Simulation summary

BaZrO3 [R-3c] by MACE-MPA-0+D3(BJ) (machine-learned potential) → V/N 15.2 Å^3/atom; vs experimental value: BaZrO3 (Pm-3m): volume = 14.73 Å³/atom (diffraction)